Simulation summary

* cubic Na2PtI6 (space group Fm-3m, #225): PBEsol (remark: without LO-TO splitting) highest phonon wavenumber at q = 0 (without LO–TO splitting) 190 cm-1
* monoclinic Co2Ni2GeSi3 (space group Pm, #6): PBE a-axis length 5.271 angstrom, cell length b 3.217 angstrom, lattice parameter c 5.851 angstrom, mass per unit volume 6.565 g/cm^3, average nearest-neighbor distance 2.296 angstrom, β angle of the conventional unit cell 90.07 °
* cubic Rb4Br3Cl (space group Im-3m, #229): r²SCAN+D4 lowest ω_opt(Γ) (< 0 if imaginary) 30.39 cm-1, average ε_∞ 2.702, direction-averaged n(0) 1.644, linear birefringence (e-ray index minus o-ray index) 0.000
* W2SSe3 (space group Pmn21), +1.8% shear strain between [100] and [010]: rev-vdW-DF2 strain energy per atom 0.333 meV atom⁻¹, stress in shear 0.304 GPa
* orthorhombic FePtCo6 (space group Cmcm, #63): PBEsol heat of formation 0.0 eV atom⁻¹
* WMo3N4 (space group P63mc), at 2.5 GPa: AM05 average DOS within approximately ±0.4 eV of the Fermi level 0.392 states/eV per atom
* FeCoTe2, sheet, +0.75% biaxial strain in its plane: MACE-MPA-0 (machine-learned potential) strain energy per atom 0.555 meV atom⁻¹, average in-plane stress (tensile positive) 0.339 N/m
* Ga2AlPAs2 (space group P3m1), -1.5% biaxial strain in the (11-20) plane: PBEsol (remark: doubtful) average ε_∞ 11.19, direction-averaged n(0) 3.345
* monoclinic SnGe3O8 (space group C2/m, #12): r2SCAN (remark: doubtful: it includes the strain energy of another functional's geometry) heat of formation -1.8 eV atom⁻¹
* alpha-TeO2 (space group P41212), -3% biaxial strain in the (100) plane: PBEsol theoretical minimum direct energy gap 2.916 eV; vs experimental value: unstrained TeO2 (alpha-TeO2 (paratellurite), P41212): smallest direct gap = 3.79 eV (powder, diffuse reflectance spectroscopy)
* MnFePt2Ni4 (space group C2/m), +2.25% uniaxial strain along [001]: RPBE theoretical E_gap 0.0 eV
* InGaPSb (space group R3m): MACE-MPA-0 (machine-learned potential) (remark: without LO-TO splitting) highest phonon wavenumber at q = 0 (without LO–TO splitting) 318 cm-1